DFT results

| crystal | space group | functional | result | experimental value |
|---|---|---|---|---|
| Sr4SbAsO | I4mm | Boltzmann equation in the hybrid HSE06 | fractional contribution of the wave-like channel to κph at T = 300 K (BTE, HSE06 force constants) 6.58 %; ratio of the largest to the smallest principal lattice thermal conductivity at 300 K calculated with the HSE06 hybrid functional 1.48; κL along the lowest-κL direction (HSE06, 300 K) 1.42 W/m·K; HSE06 average phonon linewidth-to-frequency ratio at 300 K 3.1 %; direction-averaged lattice thermal conductivity κ_lat at 300 K from the HSE06 phonon BTE 1.88 W/m·K | - |
| YScO2(O2) | Cm | Boltzmann equation in the hybrid HSE06 | fractional contribution of the wave-like channel to κph at T = 300 K (BTE, HSE06 force constants) 2.09 %; κL,max/κL,min at 300 K (HSE06, BTE) 1.26; smallest principal value of the HSE06 BTE lattice thermal conductivity tensor at 300 K 10.18 W/m·K; mean relative phonon linewidth at 300 K (BTE, HSE06) 1.70 %; directionally averaged HSE06 κL at 300 K 11.5 W/m·K | - |
| Bi2FeGaO6 | P1 | Boltzmann equation in the hybrid HSE06 | fractional contribution of the wave-like channel to κph at T = 300 K (BTE, HSE06 force constants) 19.78 %; HSE06 average phonon linewidth-to-frequency ratio at 300 K 5.2 % | - |
| CaNiAs2O7 | P21/c | Boltzmann equation in the hybrid HSE06 | fractional contribution of the wave-like channel to κph at T = 300 K (BTE, HSE06 force constants) 27.00 %; HSE06 average phonon linewidth-to-frequency ratio at 300 K 2.6 % | - |
| MgZn3Se4 | I-42m | Boltzmann equation in the hybrid HSE06 | fractional contribution of the wave-like channel to κph at T = 300 K (BTE, HSE06 force constants) 1.00 %; κL,max/κL,min at 300 K (HSE06, BTE) 1.01; smallest principal value of the HSE06 BTE lattice thermal conductivity tensor at 300 K 12.92 W/m·K; mean relative phonon linewidth at 300 K (BTE, HSE06) 0.90 %; directionally averaged HSE06 κL at 300 K 12.94 W/m·K | - |
| ilmenite-type MnTiO3 | - | Boltzmann equation in the hybrid HSE06 | fractional contribution of the wave-like channel to κph at T = 300 K (BTE, HSE06 force constants) 7.60 %; mean relative phonon linewidth at 300 K (BTE, HSE06) 2.89 % | - |
| CuMg2AlSe4 | I-42m | Boltzmann equation in the hybrid HSE06 | fractional contribution of the wave-like channel to κph at T = 300 K (BTE, HSE06 force constants) 3.12 %; κL,max/κL,min at 300 K (HSE06, BTE) 1.08; smallest principal value of the HSE06 BTE lattice thermal conductivity tensor at 300 K 4.82 W/m·K; mean relative phonon linewidth at 300 K (BTE, HSE06) 2.08 %; directionally averaged HSE06 κL at 300 K 4.94 W/m·K | - |
| AgZnGaSe3 | Cm | Boltzmann equation in the hybrid HSE06 | fractional contribution of the wave-like channel to κph at T = 300 K (BTE, HSE06 force constants) 3.25 %; κL,max/κL,min at 300 K (HSE06, BTE) 1.27; smallest principal value of the HSE06 BTE lattice thermal conductivity tensor at 300 K 2.56 W/m·K; mean relative phonon linewidth at 300 K (BTE, HSE06) 2.72 %; direction-averaged lattice thermal conductivity κ_lat at 300 K from the HSE06 phonon BTE 2.84 W/m·K; κl,avg (HSE06, T = 300 K, grain size 20 nm) 0.939 W/m·K | - |
| LuTiTaO6 | P21/c | Boltzmann equation in the hybrid HSE06 | fractional contribution of the wave-like channel to κph at T = 300 K (BTE, HSE06 force constants) 17.21 %; κL,max/κL,min at 300 K (HSE06, BTE) 1.67; smallest principal value of the HSE06 BTE lattice thermal conductivity tensor at 300 K 2.39 W/m·K; mean relative phonon linewidth at 300 K (BTE, HSE06) 2.12 %; directionally averaged HSE06 κL at 300 K 3.02 W/m·K | - |
| hexagonal YInO3 | P63cm | Boltzmann equation in the hybrid HSE06 | fractional contribution of the wave-like channel to κph at T = 300 K (BTE, HSE06 force constants) 5.05 %; κL,max/κL,min at 300 K (HSE06, BTE) 1.09; smallest principal value of the HSE06 BTE lattice thermal conductivity tensor at 300 K 11.21 W/m·K; HSE06 average phonon linewidth-to-frequency ratio at 300 K 2.0 %; direction-averaged lattice thermal conductivity κ_lat at 300 K from the HSE06 phonon BTE 11.53 W/m·K | - |
| Cu2ZnIn2S5 | Cm | Boltzmann equation in the hybrid HSE06 | fractional contribution of the wave-like channel to κph at T = 300 K (BTE, HSE06 force constants) 2.02 %; κL,max/κL,min at 300 K (HSE06, BTE) 1.10; smallest principal value of the HSE06 BTE lattice thermal conductivity tensor at 300 K 7.49 W/m·K; mean relative phonon linewidth at 300 K (BTE, HSE06) 2.76 %; directionally averaged HSE06 κL at 300 K 7.86 W/m·K | - |
| sinoite (Si2ON2) | - | Boltzmann equation in the hybrid HSE06 | fractional contribution of the wave-like channel to κph at T = 300 K (BTE, HSE06 force constants) 0.25 %; κL,max/κL,min at 300 K (HSE06, BTE) 1.29; smallest principal value of the HSE06 BTE lattice thermal conductivity tensor at 300 K 76.67 W/m·K; mean relative phonon linewidth at 300 K (BTE, HSE06) 0.35 %; directionally averaged HSE06 κL at 300 K 91.41 W/m·K | - |
| CaZn2N2 | P-3m1 | Boltzmann equation in the hybrid HSE06 | fractional contribution of the wave-like channel to κph at T = 300 K (BTE, HSE06 force constants) 2.64 %; κL,max/κL,min at 300 K (HSE06, BTE) 1.24; κL along the lowest-κL direction (HSE06, 300 K) 8.70 W/m·K; mean relative phonon linewidth at 300 K (BTE, HSE06) 2.56 %; direction-averaged lattice thermal conductivity κ_lat at 300 K from the HSE06 phonon BTE 10.14 W/m·K | - |
| chalcopyrite CuGaTe2 | I-42d | Boltzmann equation in the hybrid HSE06 | fractional contribution of the wave-like channel to κph at T = 300 K (BTE, HSE06 force constants) 1.30 %; ratio of the largest to the smallest principal lattice thermal conductivity at 300 K calculated with the HSE06 hybrid functional 1.05; κL along the lowest-κL direction (HSE06, 300 K) 9.78 W/m·K; HSE06 average phonon linewidth-to-frequency ratio at 300 K 1.1 %; direction-averaged lattice thermal conductivity κ_lat at 300 K from the HSE06 phonon BTE 9.93 W/m·K | thermal conductivity = 8 W/(m K) (polycrystal, 295 K, laser flash with Dulong-Petit heat capacity) |
| CuAu-I GaAlAs2 | - | Boltzmann equation in the hybrid HSE06 | fractional contribution of the wave-like channel to κph at T = 300 K (BTE, HSE06 force constants) 0.00 %; κL,max/κL,min at 300 K (HSE06, BTE) 1.15; smallest principal value of the HSE06 BTE lattice thermal conductivity tensor at 300 K 39.25 W/m·K; mean relative phonon linewidth at 300 K (BTE, HSE06) 0.30 %; direction-averaged lattice thermal conductivity κ_lat at 300 K from the HSE06 phonon BTE 43.07 W/m·K; κl,avg (HSE06, T = 300 K, grain size 20 nm) 6.23 W/m·K | Al0.5Ga0.5As (alloy, F-43m): thermal conductivity = 11 W/(m K) (alloy) |
| Y2ZrO5 | Pnma | Boltzmann equation in the hybrid HSE06 | fractional contribution of the wave-like channel to κph at T = 300 K (BTE, HSE06 force constants) 10.82 %; κL,max/κL,min at 300 K (HSE06, BTE) 1.32; smallest principal value of the HSE06 BTE lattice thermal conductivity tensor at 300 K 5.46 W/m·K; mean relative phonon linewidth at 300 K (BTE, HSE06) 2.02 %; direction-averaged lattice thermal conductivity κ_lat at 300 K from the HSE06 phonon BTE 6.32 W/m·K; κl,avg (HSE06, T = 300 K, grain size 20 nm) 3.07 W/m·K | - |
| m = 4 monophosphate tungsten bronze W2O4(PO4) | - | Boltzmann equation in the hybrid HSE06 | fractional contribution of the wave-like channel to κph at T = 300 K (BTE, HSE06 force constants) 18.70 %; mean relative phonon linewidth at 300 K (BTE, HSE06) 1.87 % | - |
| CuV2O6 | P-1 | Boltzmann equation in the hybrid HSE06 | fractional contribution of the wave-like channel to κph at T = 300 K (BTE, HSE06 force constants) 9.88 %; mean relative phonon linewidth at 300 K (BTE, HSE06) 3.13 % | - |
| TlSc4N3 | P63/mmc | Boltzmann equation in the hybrid HSE06 | fractional contribution of the wave-like channel to κph at T = 300 K (BTE, HSE06 force constants) 1.00 %; HSE06 average phonon linewidth-to-frequency ratio at 300 K 0.7 % | - |
| Zr3O3N2 | Cmcm | Boltzmann equation in the hybrid HSE06 | fractional contribution of the wave-like channel to κph at T = 300 K (BTE, HSE06 force constants) 2.80 %; κL,max/κL,min at 300 K (HSE06, BTE) 1.40; smallest principal value of the HSE06 BTE lattice thermal conductivity tensor at 300 K 12.77 W/m·K; mean relative phonon linewidth at 300 K (BTE, HSE06) 1.59 %; direction-averaged lattice thermal conductivity κ_lat at 300 K from the HSE06 phonon BTE 15.66 W/m·K; κl,avg (HSE06, T = 300 K, grain size 20 nm) 4.86 W/m·K | - |
| FeCr2S4 | C2/m | Boltzmann equation in the hybrid HSE06 | fractional contribution of the wave-like channel to κph at T = 300 K (BTE, HSE06 force constants) 2.65 %; mean relative phonon linewidth at 300 K (BTE, HSE06) 1.44 % | - |
| Ca6TiO8 | Fm-3m | Boltzmann equation in the hybrid HSE06 | fractional contribution of the wave-like channel to κph at T = 300 K (BTE, HSE06 force constants) 7.30 %; κL,max/κL,min at 300 K (HSE06, BTE) 1.00; smallest principal value of the HSE06 BTE lattice thermal conductivity tensor at 300 K 7.55 W/m·K; mean relative phonon linewidth at 300 K (BTE, HSE06) 2.28 %; directionally averaged HSE06 κL at 300 K 7.55 W/m·K | - |
| FeAlTeO6 | P-31c | Boltzmann equation in the hybrid HSE06 | fractional contribution of the wave-like channel to κph at T = 300 K (BTE, HSE06 force constants) 3.24 %; mean relative phonon linewidth at 300 K (BTE, HSE06) 1.07 % | - |
| Mg2InAsN4 | Pmn21 | Boltzmann equation in the hybrid HSE06 | fractional contribution of the wave-like channel to κph at T = 300 K (BTE, HSE06 force constants) 0.40 %; κL,max/κL,min at 300 K (HSE06, BTE) 1.34; κL along the lowest-κL direction (HSE06, 300 K) 32.3 W/m·K; mean relative phonon linewidth at 300 K (BTE, HSE06) 0.54 %; direction-averaged lattice thermal conductivity κ_lat at 300 K from the HSE06 phonon BTE 39.33 W/m·K | - |